Computed values

Ag3SbO4 (P-43n, cubic); DFT (r2SCAN); computed energy gap 0.00 eV
Fe4Ge, slab model of the (110) surface, about 9 Å thick; DFT (r2SCAN); net magnetic moment μ 2.13 Bohr magnetons per atom
Mn2V2O7 (P-1); r2SCAN+rVV10; highest spin magnetic moment among all atomic sites 4.158 μB [experimental value: Mn2V2O7 (alpha, triclinic, P-1): ordered moment = 5.19 μB (single crystal, for Mn, 4 K, single-crystal neutron diffraction refinement)]
NaAgV2O4F4 (P2/c, monoclinic), Hf_{V}, 1 in 8; r2SCAN+D3(BJ); total spin moment per cell 1 μB; highest spin magnetic moment among all atomic sites 0.314 μB